Calculated properties

We ran HISS on Cu2CdVS2Se2 (Fmm2) and found that its total magnetic moment per atom is 0.12 μ_B/atom. We ran PET-OMat-S (machine-learned potential) on Ti3Pt3Ge2Si (P3m1, trigonal) and found that its elastic modulus C44 is 52.62 GPa, its Poisson's ratio (Hill) is 0.334, its polycrystalline longitudinal sound velocity is 5.022 km/s, its isotropic aggregate V_S is 2.510 km/s and its Debye temperature Θ_D from the average sound velocity is 322.1 K. We ran r²SCAN on Ru3RhSn8 (P422) and found that its density of states within about 0.4 eV of the Fermi energy is 0.527 states/eV per atom. We ran GGA-PBEsol on Cu2PdZn3 (P4/mmm, tetragonal) and found that its softest optical mode frequency at q = 0 (negative if unstable) is 102.3 cm⁻¹. When CoCu5 (P4/mmm, tetragonal) (ε_[001] = +0.75%, uniaxial) is calculated with PET-OMat-S (machine-learned potential), the cell volume per atom is 11.7 Å³ per atom. When InAl3P3As (Pm) is calculated with HSE, the softest optical mode frequency at q = 0 (negative if unstable) is 66.46 cm⁻¹. When CsRbO2 (Imm2, orthorhombic) is calculated with GGA-PBEsol, the ΔH_f is -1.10 eV atom⁻¹. When manganese gallium nitride (Pm-3m, cubic) is calculated with BEEF-vdW (remark: doubtful: the cells may be in different spin or electronic states, so their differences needn't come from the stated change), the density of states within about 0.2 eV of the Fermi energy is 0.778 states/eV per atom. We ran PET-OMat-S (machine-learned potential) on ScNiGe (P6_3mc, hexagonal) and found that its cell volume per atom is 15.8 Å³ per atom. We ran GGA-PBEsol on Al6PAs2Sb3 (P3m1, trigonal) (+1.5% (0001) biaxial strain) and found that its softest optical mode frequency at q = 0 (negative if unstable) is 34.03 cm⁻¹, its average lattice thermal conductivity at 300 K is 18.67 W m⁻¹ K⁻¹, its κ_lat ⊥ c at 300 K is 22.68 W m⁻¹ K⁻¹ and its isotopically pure lattice thermal conductivity κ_pure at 300 K, averaged over x, y and z is 18.85 W m⁻¹ K⁻¹. When Ti6HfNb2In3 (Cmmm) is calculated with r²SCAN, the density of states within about 0.4 eV of the Fermi energy is 1.089 states/eV per atom, the frequency of the highest optical mode at Γ in the computed cell is 246.3 cm⁻¹ and the mixing energy relative to Ti2NbIn and Ti2HfIn in the P4/mmm structure is 8.68 meV per atom. When FeIrSi8 (Cmmm, orthorhombic) is calculated with r²SCAN, the incompressibility is 150 GPa. We ran r²SCAN on monoclinic digallium triselenide (+3% (010) biaxial strain) and found that its cell volume per atom is 26.3 Å³ per atom. In experiments on unstrained Ga2Se3 (Cc), the volume is 24.56 Å³/atom (diffraction). We ran HSE12s on YAlCO (P63mc) and found that its calculated minimum direct band gap is 3.131 eV. When In2Al3As3Sb2 (R3m) is calculated with PET-OMat-S (machine-learned potential), the ΔH_f is -0.21 eV atom⁻¹. When MoNiCu2 (P4mm) is calculated with GGA-PBEsol, the elastic modulus C13 is 168.2 GPa, the elastic modulus C33 is 262.4 GPa, the elastic modulus C44 is 131.4 GPa, the Poisson's ratio (Hill) is 0.317, the polycrystalline longitudinal sound velocity is 5.781 km/s and the isotropic aggregate V_S is 2.992 km/s. We ran GGA-PBEsol on Li2MgHgF6 (R3, rhombohedral) and found that its softest optical mode frequency at q = 0 (negative if unstable) is 96.65 cm⁻¹, its average electronic part of the relative permittivity is 2.556, its orientationally averaged refractive index in the long-wavelength limit is 1.599 and its linear birefringence (e-ray index minus o-ray index) is -0.015. When GaAlSb2 (R3m) is calculated with HSE, the calculated band gap is 1.18 eV. When HgInF5 (Cmcm, orthorhombic) is calculated with PET-MAD-S 1.6 (machine-learned potential), the cell volume per atom is 14.5 Å³ per atom. We ran vdW-DF2 on NiC2N2SeS (Cm, monoclinic) and found that its cell volume per atom is 18.3 Å³ per atom. We ran BEEF-vdW on LaV2CoIr (Cmcm, orthorhombic) and found that its density of states within about 0.2 eV of the Fermi energy is 0.847 states/eV per atom. When Hg2Zn2S3Se (P3m1) is calculated with HSE, the calculated minimum direct band gap is 0.782 eV. We ran GGA-PBEsol on Pb2ZnSnSe4 (P2/m) and found that its incompressibility is 58 GPa. We ran r2SCAN+D4 on CaAl2As2 (R-3m) and found that its reciprocal of the direction-averaged inverse hole effective mass is 0.196 mₑ. We ran PET-OMat-S (machine-learned potential) on NiPt3Cu8 (P-3m1) and found that its softest optical mode frequency at q = 0 (negative if unstable) is 81.18 cm⁻¹. When BeMg2Zn2Te5 (R3m, rhombohedral) (uniaxial ε_[1-100] = +2.4%, ε_⊥ = 0) is calculated with GGA-PBEsol, the static dielectric constant is 10.0. When Ta3MoW2B6 (C2, monoclinic) is calculated with GGA-PBEsol, the incompressibility is 325 GPa. When BaLaCd2Sn2 (P-3m1, trigonal) is calculated with HSE, the density of states within about 0.2 eV of the Fermi energy is 0.397 states/eV per atom. We ran HSE on Y2TeH4 (R-3m) and found that its calculated minimum direct band gap is 2.155 eV. When Rb2CdF2Br2 (I4/mmm) is calculated with BEEF-vdW, the softest optical mode frequency at q = 0 (negative if unstable) is 43.68 cm⁻¹. When tetrabromosilane (I-42m, tetragonal) is calculated with vdW-DF2 (remark: without LO-TO splitting), the highest phonon wavenumber at q = 0 (without LO–TO splitting) is 418 cm⁻¹. When Heusler TaNi2Al (+0.5% (001) biaxial strain) is calculated with EAM (force field), the strain energy is 0.090 meV per atom and the avg. in-plane stress (+ = tension) is 0.225 GPa.